Computed values

At the SCAN+rVV10 level, GdCdGa [P63/mmc, no. 194] (in the unit cell of GdZnGa) shows a density of states within about 0.2 eV of the Fermi level of 0.408 states/eV per atom, a spin polarisation near the Fermi level of -2.19 % and a largest spin moment on one atom of 7.024 μB.
According to r2SCAN+rVV10, NiPd5Si3 [I-4m2, no. 119] (uniaxially strained by -1.5% along [100], zero transverse strain) has a calculated band gap of 0.0 eV.
At the DFT-PBEsol level, La2YMn4Sn4 [Immm, no. 71] (4 GPa) (remark: not the ground state) shows a density of states within about 0.4 eV of the Fermi level of 1.000 states/eV per atom, a spin polarisation near the Fermi level of -29.16 % and a largest spin moment on one atom of 2.981 μB.
According to hybrid DFT (HSE06), Pt3SSe3Te2 [Cm, no. 8] (ε_biax = -1% in the (001) plane) has a density of states within about 0.2 eV of the Fermi level of 0.184 states/eV per atom.
According to DFT-PBEsol, FeAg2 [Pnma, no. 62] has a density of 9.938 g/cm³, a mean distance to the nearest neighbour of 2.594 Å, a lattice constant a of 6.617 Å, a lattice constant b of 2.807 Å, a lattice constant c of 9.771 Å and a mean distance from the Ag site to its 12 nearest neighbours of 2.824 Å.
According to HSE06+D3, silicon diselenide [P-3m1, no. 164] (biaxially strained by +2.25% in the (0001) plane, cell otherwise fixed) has a mean distance to the nearest neighbour of 2.471 Å, a shortest distance from Se to its first shell of neighbours of 2.471 Å and a longest distance from Se to its first shell of neighbours of 2.471 Å.
According to TASK, CuSiBiS [R3m, no. 160] has a calculated smallest direct gap of 1.155 eV.
According to r2SCAN+D4, AuZnAs [P-43m] (remark: doubtful) has a density of states within about 0.4 eV of the Fermi level of 0.415 states/eV per atom.
At the DFT (r2SCAN) level, CaYZn2Ga4 [Amm2] shows a volume of 19 Å³ per atom.
According to r2SCAN+rVV10, HfSnPt2Se8 [P2/m, no. 10] (ε_biax = +1.5% in the (001) plane) has an energy relative to the unstrained cell of 4.434 meV/atom and a mean in-plane stress, positive in tension of 2.005 GPa.
According to vdW-DF-C09, Zr4HfMoN6 [C2/m, no. 12] has a density of states within about 0.4 eV of the Fermi level of 0.327 states/eV per atom.
At the WC level, Mo3Cr2 [P4/mmm, no. 123] (remark: doubtful: it includes the strain energy of another functional's geometry) shows a formation energy of 0.1 eV per atom.
According to SCAN+rVV10, Sb2O2Te [I4/mmm, no. 139] has a density of states within about 0.2 eV of the Fermi level of 0.088 states/eV per atom.
At the DFT-PBEsol level, Li3AgI4 [Amm2, no. 38] shows an energy relative to the I-42m order of -0.161 meV/atom.
According to DFT (r2SCAN), Li2CeN2 [P-3m1, no. 164] has a hole mass (harmonic mean over directions) of 0.992 m_e.
According to HSE06+BSE, ZnN6 [C2, no. 5] (ε_biax = +2.4% in the (010) plane) has a binding energy of the lowest direct exciton of 2.564 eV and an energy of the lowest bright exciton of 4.115 eV.
At the SevenNet-l3i5 (machine-learned potential) level, NbMo2C2 [R-3m, no. 166] shows a lowest optical phonon at the zone centre (negative if imaginary) of 112.9 cm⁻¹.
According to hybrid DFT (HSE06), ScAgZnAl [F-43m] has a lowest optical phonon at the zone centre (negative if imaginary) of 120.1 cm⁻¹.
At the DFT (r2SCAN) level, SnSe [P-6m2] shows a volume of 27 Å³ per atom. Experimentally, SnSe (Fm-3m) has a volume of 27.27 Å³/atom (diffraction).
At the DFT (r2SCAN) level, SbAl4BAs6 [P3m1] shows a calculated band gap of 0.0 eV.
At the DFT-PBEsol level, CsSnPBr6 [P312, no. 149] (remark: without LO-TO splitting) shows a highest zone-center phonon of 246 cm⁻¹.
At the DFT (r2SCAN) level, neptunium monoselenide [Fm-3m, no. 225] shows a volume of 25 Å³ per atom.
According to AM05, Cs2TlAlCl6 [Fm-3m] (-1.5% biaxial strain in the (111) plane) has a calculated smallest direct gap of 4.072 eV.
At the DFT (r2SCAN) level, Al4B3P7 [Imm2, no. 44] shows a volume of 16 Å³ per atom.
At the BLYP level, pentatungsten trisilicide [I4/mcm, no. 140] shows a density of states within about 0.4 eV of the Fermi level of 0.574 states/eV per atom.
At the DFT (LDA) level, Mn5B6 [Cmmm, no. 65] (FM spin arrangement) (remark: doubtful: the result may owe much to the strain of another method's geometry) shows a largest spin moment on one atom of 1.648 μB.
According to DFT (r2SCAN), MoZn12 [Im-3, no. 204] has a volume of 15 Å³ per atom.
At the PET-OMat-S (machine-learned potential) level, HoCsSe2 [R-3m] shows an elastic constant C44 of 21.37 GPa, a Poisson's ratio (Hill average) of 0.243, a longitudinal speed of sound in a polycrystal of 3.319 km/s, a transverse speed of sound in a polycrystal of 1.935 km/s and an elastic Debye temperature of 199.7 K.
At the HSE12 level, SbSe2 [C2/m, no. 12] shows a calculated smallest direct gap of 1.511 eV.
According to DFT-PBEsol, Ba2Pd2TeSeO12 [C2, no. 5] (in the unit cell of Ca2Pd2TeSeO12) has a hole mass (harmonic mean over directions) of 2.126 m_e.
At the TM level, Pb2KCuS2F2 [P-4m2] (remark: doubtful: it includes the strain energy of another functional's geometry) shows a formation energy of -1.1 eV per atom.
At the MACE-MPA-0 (machine-learned potential) level, MnAu3 [I4/mmm, no. 139] (remark: not the ground state) shows a lowest optical phonon at the zone centre (negative if imaginary) of 51.20 cm⁻¹.